Computed values

[PET-OMAD-S (machine-learned potential)] Na₄ZnSb₂ (space group R3̄m, no. 166): formation energy = -0.33 eV per atom
[mBEEF] orthorhombic perovskite SrPbO₃ (remark: doubtful: it includes the strain energy of another functional's geometry): formation energy = -1.94 eV per atom; vs measured: formation enthalpy = -949.4 kJ/mol (powder, 298.15 K, isoperibol solution calorimetry in 6M HCl)